DFT results

Compound & Space group & System & Functional & Remark & Result & observed \\
\hline
In2SeS & R3m & +0.75% biaxial strain in the (0001) plane & HSE06@PBE & doubtful: the step to a band edge, which was taken from another method's bands, may not hold here & computed band gap 0.7 eV & - \\
Ir-Co compound IrCo & R-3m & -0.8% equibiaxial strain in (0001) & DFT-PBEsol & - & strain normal to the (0001) plane 0.393 % & - \\
Li-Cu-Al compound LiCuAl2 & Fm-3m & - & DFT (r2SCAN) & - & lowest optical phonon at the zone centre (negative if imaginary) 192.1 cm⁻¹ & - \\
W-Cu compound WCu & Pm-3m & - & DFT-PBEsol & - & volume 14 Å³/atom & - \\
Ge1 O7 Si1 Y2 & Cm & - & DFT (r2SCAN) & doubtful & hole mass (harmonic mean over directions) 2.818 m_e & - \\
Ge1 Hf1 O8 Si2 & I-4m2 & same cell size and shape as HfSnSi2O8 & DFT (LDA) & - & hole mass (harmonic mean over directions) 2.334 m_e & - \\
WC-type molybdenum mononitride & P-6m2 & - & DFT (r2SCAN) & - & density of states within about 0.2 eV of the Fermi level 0.536 states/eV per atom; mean Fermi velocity 6.399 10⁵ m/s & - \\
CsCl-type CaPd & Pm-3m & - & SCAN & - & volume 21 Å³/atom & - \\
Ge1 Si1 & Imm2 & - & optB86b-vdW & - & volume 22 Å³/atom & - \\
rocksalt sodium hydride & - & - & PBE+D3(BJ) & doubtful; without LO-TO splitting & highest zone-center phonon frequency 635 cm-1 & highest zone-centre phonon = 500.3 cm⁻¹ (powder, zone-centre TO phonon) \\
niobium(III) nitride & Fm-3m & same cell size and shape as ZrN & DFT-PBEsol & - & Poisson's ratio (Hill average) 0.280; longitudinal speed of sound in a polycrystal 6.542 km/s; transverse speed of sound in a polycrystal 3.614 km/s; elastic Debye temperature 526.5 K & unstrained NbN (Fm-3m): Poisson's ratio = 0.26 (sound velocity), Debye temperature = 363 K (calorimetric, heat capacity); unstrained NbN (hexagonal epsilon-NbN, P63/mmc): longitudinal speed of sound = 8.77 km/s (ceramic, 300 K, ultrasonic interferometry), transverse speed of sound = 4.91 km/s (ceramic, 300 K, ultrasonic interferometry) \\
ZrWO5 & Pmn21 & +2.4% biaxial strain in the (010) plane & vdW-DF-cx & - & mean electron effective mass 0.53 m_e & - \\